First-principles data

Q: What does PET-OMat-S (machine-learned potential) give for CsK5P2 in P3m1, trigonal (lattice parameters set to RbK5P2 values)?
A: The bulk modulus is 14 GPa.

Q: What does DFT-PBEsol give for chalcopyrite copper gallium sulfide?
A: The volume is 18.3 Å³ per atom.
As measured, it has a volume of 18.75 Å³/atom (diffraction).